Calculations on Al$_{3}$Ti$_{4}$Sc$_{2}$C$_{3}$ in No. 15 with r²SCAN yield an atomic volume of 14.7 Å^3/atom.
With r²SCAN, we obtain for monoclinic SiP2O7 in P21/c an atomic volume of 11.1 Å^3/atom. In the lab, SiP2O7 (P21/c) shows a volume of 11.01 Å³/atom (diffraction).
Calculations on Rb3SbO3Se in R3c with r2SCAN+rVV10 yield an atomic volume of 25.6 Å^3/atom.
With r²SCAN, we obtain for GaMnCr$_{4}$ in No. 12 an atomic volume of 13.6 Å^3/atom.
With r2SCAN+rVV10, we obtain for HgTlCsS$_{2}$ in No. 13 an atomic volume of 31.6 Å^3/atom.
Calculations on LiAgBr2 in P-4m2 with r2SCAN+rVV10 yield an atomic volume of 26.9 Å^3/atom.
Calculations on Mn5CrO12 in C2/m with r2SCAN+U+rVV10 yield an atomic volume of 10.4 Å^3/atom.
With r²SCAN, we obtain for MgCa$_{3}$Ba in No. 221 an atomic volume of 42.3 Å^3/atom.